DFT results

Within AM05, WSi [Amm2] is found to have an average DOS within approximately ±0.4 eV of the Fermi level of 0.353 states/eV per atom.
Ag₂CdSiSe₃Te [Cm] (ε_biax = +1.5% in the (100) plane) was studied in r2SCAN, where its volume per atom equals 27.5 Å^3/atom.
LaBiO₂Br₂ [P4mm] (using the LaBiO₂Cl₂ cell parameters) was studied in HSE06, where its calculated smallest direct gap equals 3.425 eV.
NbRuCu [I4mm] was studied in r2SCAN, where its room-temperature resistivity equals 61.0 μΩ cm.
cubic perovskite BaMoO₃ [Pm-3m] (-3% uniaxial strain parallel to [111]) was studied in HSE06 (remark: without LO-TO splitting), where its highest optical phonon frequency at Γ equals 566 cm-1.
Within LDA (VWN), ZrZnAl₂ [P4/mmm] (using the ZrAuAl₂ cell parameters) is found to have an average DOS within approximately ±0.2 eV of the Fermi level of 0.260 states/eV per atom.
Within LDA, BaLuO₆Br [P312] (remark: doubtful) is found to have a hole effective mass m_h* harmonically averaged over directions of 4.045 m_e.
Within SevenNet-0 (machine-learned potential), Y5Ag [P4/mmm] is found to have a lowest optical phonon frequency at Γ (imaginary shown as negative) of 33.27 cm-1.
Within WC, Ta₃W₄Ti [Pmm2] is found to have an average DOS within approximately ±0.2 eV of the Fermi level of 0.988 states/eV per atom.
In experiments on HfN (Fm-3m), the volume is 11.53 Å³/atom (diffraction). Within LDA, rock-salt HfN [Fm-3m] is found to have a volume per atom of 11.1 Å^3/atom.
PdPtSn₂S₈ [P-1] was studied in PBEsol+DMFT, where its maximum PM-phase persistent d-shell moment equals 0.000 μB and its highest instantaneous on-site magnetic moment of the d electrons equals 0.988 μB.
CsRb₂AuC₄N₄ [Cc] was studied in HSE06, where its maximum zone-centre vibrational frequency of the computational cell equals 2189 cm-1 and its alloy formation enthalpy from the R3c parent compounds Cs₃AuC₄N₄ and Rb₃AuC₄N₄ equals 2.468 meV per atom.
Ta₂PdSb₃ [P-4m2] (using the Zr₂PdSb₃ cell parameters) was studied in HSE06 (remark: without LO-TO splitting), where its highest optical phonon frequency at Γ equals 160 cm-1.
Ti₅WGa₂ [I4/mmm] was studied in r2SCAN+SOC (remark: doubtful: the average over energy may be far from the value at the Fermi level itself, and can even change the other way), where its average DOS within approximately ±0.2 eV of the Fermi level equals 1.119 states/eV per atom.
Cu₂GeS₂Te [Imm2] (+2% uniaxial strain parallel to [010]) was studied in HSE06, where its volume per atom equals 21.5 Å^3/atom.
Within SevenNet-0+D3(BJ) (machine-learned potential), HfH₂SeS [C2/m] is found to have a G_Hill of 21.08 GPa, a VRH Young's modulus of 52.76 GPa, a maximum zone-centre vibrational frequency of the computational cell of 4085 cm-1, a Hill-averaged Poisson ratio of 0.251, a polycrystalline P-wave velocity of 3.315 km/s and a speed of sound (shear waves, polycrystal) of 1.911 km/s.
Within r2SCAN+D3(BJ)-ATM, K₂HgCl₄ [C2/m] (remark: doubtful: it includes the strain energy of another functional's geometry) is found to have a formation energy per atom of -1.67 eV/atom.
Within OFR2, KSeO₂F [P2₁/m] (under uniaxial strain of +1.6% in the [100] direction, other dimensions fixed) is found to have a strain energy of 0.467 meV per atom and a uniaxial stress (+ tensile, − compressive) of 0.787 GPa.
Within PBEsol, Li₃Sr₃P₂Sb [P-62m] is found to have a c13 of 25.04 GPa, a c33 of 102.8 GPa, a c44 of 40.88 GPa, a Hill-averaged Poisson ratio of 0.198, a polycrystalline P-wave velocity of 4.807 km/s and a speed of sound (shear waves, polycrystal) of 2.949 km/s.
Within r2SCAN+D3(BJ)-ATM, Nb₂Ru₅Ir [Amm2] (using the V₂Ru₅Ir cell parameters) is found to have an average DOS within approximately ±0.2 eV of the Fermi level of 1.109 states/eV per atom.
Sr₂AgAs [Fm-3m] was studied in PBE0, where its calculated smallest direct gap equals 1.019 eV.
Within PBEsol, ZnHg₃SSeTe₂ [Cm] is found to have a G_Hill of 16.05 GPa, a VRH Young's modulus of 43.46 GPa, a maximum zone-centre vibrational frequency of the computational cell of 277.8 cm-1, an alloy formation enthalpy from the I-42m parent compounds Hg₄SSeTe₂ and Zn₄SSeTe₂ of 2.610 meV per atom, a Hill-averaged Poisson ratio of 0.354 and a polycrystalline P-wave velocity of 3.092 km/s.
Within PBEsol, GaN (shear strain of +3% between the [0001] and [1-100] directions) is found to have a strain energy of 2.916 meV per atom and a shear stress of 2.731 GPa.
As measured, unstrained SrCl2 (Fm-3m) has a band gap of 7.5 eV (Cl K and L2). Within B3PW91, SrCl₂ [P4₂/mnm] (using the CaCl₂ cell parameters) is found to have a calculated smallest direct gap of 7.523 eV.
ZnMgPtSb [F-43m] was studied in N12-SX, where its average DOS within approximately ±0.2 eV of the Fermi level equals 0.403 states/eV per atom and its average electron speed at the Fermi level equals 9.392 10⁵ m/s.
Cd₄SnTe₅ [I4/mmm] was studied in HSE06, where its average DOS within approximately ±0.2 eV of the Fermi level equals 0.195 states/eV per atom.
Within LAK, Pd₃Ni₃GeSi₂ [P-6] is found to have a volume per atom of 13.4 Å^3/atom.
Within r2SCAN, Au₃CoNi₂O₆ [C2/m] (remark: not the ground state) is found to have a total magnetic moment per atom of 0.17 Bohr magnetons per atom.
K₃RbCl₄ [Cmmm] was studied in evGW0@r2SCAN, where its calculated band-gap energy equals 8.44 eV.
Experimentally, ZnS (4H, P63mc) at ambient pressure has a band gap of 3.85 eV. 4H-ZnS (P = 7.5 GPa) was studied in GLLB-SC, where its calculated smallest direct gap equals 4.148 eV.
NaSr₂InI₂Br₄ [P1] was studied in MACE-MPA-0 (machine-learned potential), where its bulk modulus K equals 16 GPa.
WNbMoAl [P4mm] was studied in PBEsol, where its volume per atom equals 15.9 Å^3/atom.